Simulation summary

We ran PBE on monoclinic ordered Sn$_{0.5}$Ge$_{0.5}$O$_{2}$ (No. 14) (+1.6% equibiaxial strain in (001)) and found that its volume is 10.7 Å³/atom.

When AgInTe2 (R3m) (-0.8% biaxial strain in the (11-20) plane) is calculated with AM05, the volume is 27.1 Å³/atom. In the lab, unstrained AgInTe2 (I-42d) shows a volume of 33.02 Å³/atom (diffraction).